| crystal | space group | system | method | remark | result | measured |
|---|---|---|---|---|---|---|
| cubic CoCaNaH6 | F-43m | neutral v_Ca, 36-atom cell | DFT (LDA) | - | theoretical largest energy gap near the Fermi level 1.937 eV; theoretical energy separation between the highest filled and lowest empty states 0.000 eV | - |
| Ga2AlPSb2 | I-4m2 | neutral Sb-on-Ga antisite, 30-atom cell | DD-PBE0 | - | theoretical largest energy gap near the Fermi level 0.680 eV; theoretical energy separation between the highest filled and lowest empty states 0.680 eV | - |
| tetragonal Cs2Sr2AsBi | P4mm | neutral v_As, 24-atom cell | evGW0@r2SCAN | - | theoretical largest energy gap near the Fermi level 0.872 eV | - |
| tetragonal ZnCdO2 | I-42d | neutral v_Cd, 32-atom cell | hybrid DFT (HSE06) | doubtful | theoretical largest energy gap near the Fermi level 1.059 eV | - |
| Ca2B2SiO7 | P-421m | - | rev-vdW-DF2 | - | theoretical largest energy gap near the Fermi level 5.889 eV; theoretical energy separation between the highest filled and lowest empty states 5.889 eV | - |
| trigonal Zn3HgSe3Te | P3m1 | - | HISS | - | theoretical largest energy gap near the Fermi level 0.663 eV; theoretical energy separation between the highest filled and lowest empty states 0.663 eV | - |
| orthorhombic WBa2O5 | Pnma | Pt_W, 1 in 4 | TASK | - | theoretical largest energy gap near the Fermi level 2.407 eV; theoretical energy separation between the highest filled and lowest empty states 0.017 eV | undoped WBa2O5 (Pnma): band gap 3.9 eV (powder, UV-vis diffuse reflectance) |
| tetragonal Ag3PSe4 | I-42m | - | hybrid DFT (HSE06) | - | theoretical largest energy gap near the Fermi level 1.278 eV; theoretical energy separation between the highest filled and lowest empty states 1.278 eV | - |